[PET-MAD-S 1.6 (machine-learned potential)] Ag1 Al1 F6 Tl2 [Fm-3m]: volume = 15.2 A^3/atom
[DFT-HSE06] Ag3 Pd1 Sc4 [P4/mmm]: mean density of states in a window of roughly ±0.2 eV centred on EF = 0.632 states/eV per atom
[DFT-r2SCAN] Ca4Au4As3P [Cm] (remark: doubtful): Voigt–Reuss–Hill shear modulus = 34.91 GPa, modulus of elasticity (Hill average) = 89.97 GPa, frequency of the highest optical mode at Γ in the computed cell = 286.7 1/cm, formation energy referenced to the P63mc phases of CaAuAs and CaAuP = 1.911 meV per atom, Poisson's ratio (Voigt–Reuss–Hill average) = 0.288, speed of sound (longitudinal, polycrystalline) = 3.937 km/s
[DFT-r2SCAN] Li1 O1 [C2/m], -2.4% [010] uniaxial strain: E(ε) − E(0) = 1.965 meV per atom, tension-positive uniaxial stress = -2.314 GPa
[HISS] O1 Rb2 Se2 Zn2 [C2/m]: bulk elastic modulus = 31 GPa
[DFT-r2SCAN] As1 In1 O4 [I41/amd]: ΘD (elastic) = 475.0 K
[HSE12s] As1 Ru1 Ta1 [F-43m]: calculated minimum direct band gap = 1.716 eV
[SCAN] Rb2AgIrCl6 [P-3m1]: harmonic average of the effective mass of holes over crystal directions = 2.095 m_e
[SCAN+rVV10] K3 Na1 O2 Rb2 Te1 [Pmm2] (remark: doubtful: the cell isn't fully relaxed): harmonic average of the effective mass of holes over crystal directions = 2.106 m_e
[DFT-r2SCAN] AlGaZnO4 [R3m]: lowest optical-branch frequency at the BZ center (negative for an imaginary mode) = 107.2 1/cm, average high-frequency dielectric constant = 3.619, static refractive index n(0) averaged over directions = 1.902, ne − no = 0.025
[DFT-PBEsol] Al1 O4 Zn3 [I-42m]: E_f = -1.74 eV atom⁻¹
[GW (G0W0 from HSE06)] Ga1 S1 [R-3m], -1.5% [0001] uniaxial strain: calculated band-gap energy = 2.64 eV; vs experimental value: Ga1 S1 (3-layer polytype, R-3m): band gap = 2.55 eV (film, room-temperature photoluminescence)
[r²SCAN+D3(BJ)] Ga1 La2 Sb1 Te6 [Cm] (remark: without LO-TO splitting): highest-frequency Γ mode without LO–TO splitting = 243 1/cm
[DFT-r2SCAN] ordered ScAuSn0.75Ge0.25 [P-43m]: E_f = -0.84 eV atom⁻¹
[DFT (LDA)] Zr2S [P63/mmc], +1.5% uniaxial strain along [0001], other dimensions held (remark: without LO-TO splitting): highest-frequency Γ mode without LO–TO splitting = 322 1/cm
[PET-OMat-S (machine-learned potential)] Ca1 Mg6 Y1 [P-6m2]: volume = 25.8 A^3/atom
[DFT-r2SCAN] Cu1 Rb1 S1 [I4/mmm], I-4m2 symmetry prior to optimization: average high-frequency dielectric constant = 3.288, static refractive index n(0) averaged over directions = 1.813, ne − no = -0.215
[SCAN+rVV10] CaCdO2 [P4/mmm]: volume = 13.3 A^3/atom
[DFT-r2SCAN] Cs2 Nb1 Rb1 Se3 Te1 [Cm]: mass density = 4.061 g/cm³, mean nearest-neighbour distance = 2.867 Å, a = 8.517 Å, cell length b = 12.08 Å, cell length c = 7.122 Å, ∠(a, c) of the conventional cell = 115.5 °
[DFT-HSE06] CaAuAg3 [I4mm] (remark: without LO-TO splitting): highest-frequency Γ mode without LO–TO splitting = 165 1/cm
[SevenNet-0 (machine-learned potential)] Ca1 Cu2 Sc1 Si2 [P-3m1]: E_f = -0.56 eV atom⁻¹
[DFT-HSE06] Au2 Ca1 Ge1 Se2 Te2 [C2] (remark: doubtful: the cells may differ in a second way, such as a distortion that only some of them made, so their differences needn't come from the stated change): calculated minimum direct band gap = 2.231 eV
[DFT-PBEsol] Bi1 Br3 Cl3 Cs1 Hg1 [P1], in the unit cell of RbHgBiBr3Cl3: lowest optical-branch frequency at the BZ center (negative for an imaginary mode) = 13.21 1/cm, average high-frequency dielectric constant = 3.644, static refractive index n(0) averaged over directions = 1.909
[DFT-HSE06] Be1 Te2 Zn1 [R3m], ε_biax = +4.5% in the (0001) plane: calculated band-gap energy = 2.40 eV